{"compound": "Cl4K2O2Os", "space_group": "I4/mmm", "method": "r2SCAN+D3(BJ)-ATM", "formation energy [eV per atom]": -1.52}
{"compound": "Nb3Zn", "space_group": "Pm-3m", "method": "PBEsol", "density of states within about 0.2 eV of the Fermi level [states/eV per atom]": 1.241, "Drude plasma energy (mean over directions) [eV]": 6.588, "resistivity times mean free path, ρλ (mean over directions) [10⁻¹⁶ Ω m²]": 5.827}
{"compound": "GeSe4Sn", "space_group": "C2", "system": "under uniaxial strain of -3% in the [100] direction, other dimensions fixed", "method": "PBEsol", "remark": "without LO-TO splitting", "highest zone-center phonon [cm⁻¹]": 281}
{"compound": "Ag2WTe4", "space_group": "I-42m", "method": "r2SCAN+rVV10", "lowest optical phonon at the zone centre (negative if imaginary) [cm⁻¹]": 41.11}
{"compound": "CuHgLiPbTe4", "space_group": "I-4", "method": "optB86b-vdW", "remark": "doubtful: it includes the strain energy of another functional's geometry", "energy of mixing from Cu2HgPbTe4 and Li2HgPbTe4 in the I-42m structure [meV/atom]": -1.592}
{"compound": "GeHf2Si", "space_group": "Amm2", "method": "PBEsol", "volume [Å³ per atom]": 17.2}
{"compound": "D019 Ir3W", "method": "r2SCAN", "resistivity from phonons at 300 K (in the basal plane) [μΩ cm]": 19.63, "resistivity from phonons at 300 K (along c) [μΩ cm]": 15.65, "electron-phonon coupling constant λ": 0.404, "electrons' mean free path at 300 K [nm]": 6.694}
{"compound": "MgN2Sc4Ti2Zn", "space_group": "I4/mmm", "method": "HSE06", "formation energy [eV per atom]": -0.89}
{"compound": "GaSc3Zn2", "space_group": "P-3m1", "system": "(0001) in-plane biaxial strain of -1.6%", "method": "PBEsol", "volume [Å³ per atom]": 17.6}
{"compound": "AgAl4CuSi2Sr2", "space_group": "C2", "method": "HSE06", "volume [Å³ per atom]": 20.2}
{"compound": "AuHf2V", "space_group": "P4/mmm", "method": "PBEsol", "lowest optical phonon at the zone centre (negative if imaginary) [cm⁻¹]": 97.31}
{"compound": "O7TaY3", "space_group": "C2221", "experiment": "volume 13.17 Å³/atom (diffraction)", "method": "MACE-MPA-0 (machine-learned potential)", "volume [Å³ per atom]": 13.7}
{"compound": "Cs4CuO2RbTe", "space_group": "P4/mmm", "method": "r2SCAN+D4", "remark": "doubtful: it includes the strain energy of another functional's geometry", "formation energy [eV per atom]": -1.19}
{"compound": "Cu2SnTe3", "space_group": "Imm2", "experiment": "Cu2SnTe3 (phase not stated): formation enthalpy -118.7 kJ/mol (298 K, EMF)", "method": "PBEsol", "formation energy [eV per atom]": -0.09}
{"compound": "bct Si", "space_group": "I4/mmm", "experiment": "Si (Fd-3m): volume 20.02 Å³/atom (diffraction)", "method": "SCC-DFTB (tight binding)", "volume [Å³ per atom]": 21.6}
{"compound": "Ru3TaTi2", "space_group": "P4/mmm", "method": "PBEsol", "remark": "without LO-TO splitting", "highest zone-center phonon [cm⁻¹]": 313}
{"compound": "Mg5ZnTe6", "space_group": "P-31m", "system": "+2% uniaxial strain along [0001], other dimensions held", "method": "r2SCAN+rVV10", "calculated band gap [eV]": 0.29}
{"compound": "Cs2I4Se", "space_group": "I4/mmm", "system": "(001) in-plane biaxial strain of -2.4%", "method": "DD-RSH-CAM", "calculated smallest direct gap [eV]": 3.508}
{"compound": "Ag2AsGe4Sb5", "space_group": "Cm", "method": "SevenNet-0 (machine-learned potential)", "bulk modulus [GPa]": 42}
{"compound": "As4Cs3H4Rb", "space_group": "P1", "system": "under an applied pressure of 1 GPa", "method": "HSE06", "lattice constant a [Å]": 6.555, "lattice constant b [Å]": 7.419, "lattice constant c [Å]": 7.429, "density [g/cm³]": 4.040, "mean distance to the nearest neighbour [Å]": 2.040, "shortest distance from Cs to its first shell of neighbours [Å]": 3.034}
{"compound": "GaHfIr2", "space_group": "I4/mmm", "system": "(001) in-plane biaxial strain of -0.8%", "method": "r2SCAN+D3(BJ)", "volume [Å³ per atom]": 15.3}
{"compound": "AlV5", "space_group": "Cmmm", "method": "PBEsol", "phonon-limited resistivity at 300 K [μΩ cm]": 54.7}
{"compound": "Au", "space_group": "Fm-3m", "system": "biaxially strained by +3% in the (111) plane, cell otherwise fixed", "method": "EAM (force field)", "energy relative to the unstrained cell [meV/atom]": 30.31, "mean in-plane stress, positive in tension [GPa]": 8.652}
{"compound": "BaCl2O4Sb2Sr", "space_group": "Amm2", "method": "GAM", "longitudinal speed of sound in a polycrystal [km/s]": 3.687, "transverse speed of sound in a polycrystal [km/s]": 1.903, "elastic Debye temperature [K]": 229.1}
{"compound": "Cd4HgSTe4", "space_group": "R3m", "method": "HSEsol", "electron effective mass [electron masses]": 0.08}
{"compound": "ScAu2Zn", "space_group": "P4/mmm", "method": "PBEsol", "lowest optical phonon at the zone centre (negative if imaginary) [cm⁻¹]": 63.59, "resistivity from phonons at 300 K (in the basal plane) [μΩ cm]": 16.20, "resistivity from phonons at 300 K (along c) [μΩ cm]": 19.14, "electron-phonon coupling constant λ": 0.505, "electrons' mean free path at 300 K [nm]": 6.535}
{"compound": "brownmillerite Ba2In2O5", "system": "(001) in-plane biaxial strain of +1%", "experiment": "unstrained Ba2In2O5 (Ima2): volume 16.97 Å³/atom (diffraction)", "method": "MS-B86bl", "volume [Å³ per atom]": 17.7}
{"compound": "AgGeH6Tl", "space_group": "P312", "method": "HSE06", "density of states within about 0.2 eV of the Fermi level [states/eV per atom]": 0.038, "elastic constant C11 [GPa]": 14.74, "elastic constant C12 [GPa]": 56.86, "elastic constant C13 [GPa]": 14.59, "elastic constant C33 [GPa]": 24.37, "elastic constant C44 [GPa]": 7.00}
{"compound": "AgRhYZn", "space_group": "F-43m", "method": "OFR2", "formation energy [eV per atom]": -0.35}
{"compound": "MgO3Si", "space_group": "Pmma", "experiment": "MgO3Si (enstatite, Pbca): band gap 8.8 eV (300 K, normal-incidence specular reflectance)", "method": "PBEsol+D3(BJ)", "calculated band gap [eV]": 3.95}
{"compound": "AgCuIn4", "space_group": "P4/mmm", "method": "LDA", "density of states within about 0.4 eV of the Fermi level [states/eV per atom]": 0.362}
{"compound": "Ag2Ga2S3Te", "space_group": "C2", "system": "-1.5% biaxial strain in the (001) plane", "method": "r2SCAN", "energy relative to the unstrained cell [meV/atom]": 2.240, "mean in-plane stress, positive in tension [GPa]": -1.017}